Lattice constant a: theory against experiment

Mo3InTe3 (P63/m)
- experiment: 9.326 Å (Tl2Mo6Se6 type, powder, X-ray diffraction)
- calculated, r2SCAN: 9.618 Å
- calculated, PBE: 9.637 Å
- calculated, PBEsol: 9.32 Å
- calculated, LDA: 9.215 Å

full-Heusler Ni2HfSn
- experiment: 6.24 Å (diffraction)
- experiment: 6.237 Å (AlCu2Mn type, powder)
- calculated, r2SCAN: 6.227 Å
- calculated, HSE06: 6.23 Å
- calculated, LDA: 6.137 Å
- calculated, PBEsol: 6.193 Å
- calculated, PBE0: 6.229 Å

NdNi9In2 (P4/mbm)
- experiment: 8.262 Å (YNi9In2 type)
- calculated, PBE: 8.265 Å

CeCuSn (P63mc)
- experiment: 4.583 Å (polycrystal, powder X-ray diffraction)
- experiment: 4.584 Å (NdPtSb type (low-temperature alpha), Guinier powder X-ray diffraction)
- calculated, PBEsol: 4.566 Å

Cu3TeS3Cl (R3m)
- experiment: 7.361 Å (293 K, diffraction)
- calculated, r2SCAN: 7.339 Å
- calculated, PBE: 7.438 Å
- calculated, PBEsol: 7.278 Å

LaCo2 (Fd-3m)
- experiment: 7.449 Å
- calculated, PBEsol: 7.14 Å

Hf2PbC (P63/mmc)
- experiment: 3.358 Å (powder)
- calculated, r2SCAN: 3.37 Å
- calculated, PBE: 3.379 Å

Cs2AgTlCl6 (Fm-3m)
- experiment: 10.55 Å
- calculated, r2SCAN: 10.61 Å